First-principles data

formula & symmetry & system & method & incompressibility [GPa] & experimental value \\
\hline
HfZr2C3 & I4/mmm & - & PET-OMAD-S (machine-learned potential) & 227 & - \\
SrH2 & Fm-3m & - & PBEsol & 38 & SrH2 (P63/mmc): bulk modulus = 42.4 GPa (extrapolated to zero pressure from above about 7 GPa, at room temperature, by x-ray diffraction under compression, on a powder) \\
VNbN2 & P-6m2 & - & PBEsol & 341 & - \\
Al2PAs & P3m1 & +1.2% biaxial strain in the (0001) plane & PBEsol & 73 & - \\
Al2Ru & Fddd & - & PBEsol & 180 & - \\
akimotoite (MgSiO3) & R-3 & at 12 GPa & PET-OMAD-S (machine-learned potential) & 251 & MgSiO3 (ilmenite, R-3) at ambient pressure: bulk modulus = 212 GPa (adiabatic) \\
rock-salt lead(II) selenide & Fm-3m & at 6 GPa & PBE & 72 & PbSe (Fm-3m) at ambient pressure: bulk modulus = 54.1 GPa \\
Ti3AlC & Pm-3m & - & PBEsol & 163 & bulk modulus = 140.4 GPa (powder) \\